- Li2BaAs2 in I4/mmm, (100) surface, 6.7 Å film: HSE03 calculated smallest direct gap 0.608 eV
- BeZn2S3 in Imm2, (010) surface, 11.0 Å film: DFT (r2SCAN) calculated smallest direct gap 3.487 eV
- MoSi2-type Al₂Os: sX-LDA calculated smallest direct gap 1.252 eV
- Pb5Se4Te in I4/mmm, (110) surface, 12.4 Å film: HISS calculated smallest direct gap 1.514 eV
- Cd₅Se₄Te in I-4, (100) face, 19.5 Å thick layer: hybrid DFT (HSE06) calculated smallest direct gap 1.423 eV; vs expt.: CdSe0.8Te0.2 (alloy, P63mc): band gap = 1.56 eV (film, optical absorption)
- InAl3P2Sb2 in P3m1: hybrid DFT (HSE06) calculated smallest direct gap 0.991 eV, hole mass (harmonic mean over directions) 0.266 m_e
- SnTiHfS₆ in Cm, sheet, N = 2 layers: TASK calculated smallest direct gap 1.405 eV
- Al₃In₂Sb₅ in Imm2: hybrid DFT (HSE06) calculated smallest direct gap 1.303 eV
- AgInTe2 in Pna21, (010) surface, 13.6 Å film: TASK calculated smallest direct gap 1.654 eV; vs expt.: bulk AgInTe2 (I-42d): smallest direct gap = 1.12 eV (300 K, absorption)
- Ag₅F₄Br in I4/m, (100) face, 11.7 Å thick layer: hybrid DFT (HSE06) calculated smallest direct gap 2.202 eV
- Zn₂CdMgTe₄ in P3m1, (11-20) face, 8.8 Å thick layer: hybrid DFT (HSE06) calculated smallest direct gap 2.865 eV
- LuNbO4 in C2/m: HISS+SOC calculated smallest direct gap 6.197 eV
- tetragonal Na₃SbS₄, (001) face, 10.8 Å thick layer: hybrid DFT (HSE06) calculated smallest direct gap 3.263 eV
- In₅NP₂As₂ in Cm, (010) face, 6.1 Å thick layer: HISS calculated smallest direct gap 1.786 eV
- ZnCd₃Te₄ in Pmc2₁, (010) face, 15.6 Å thick layer: SOGGA calculated smallest direct gap 1.114 eV
- Sc3AuO6 in P-1: DFT-LDA calculated smallest direct gap 1.996 eV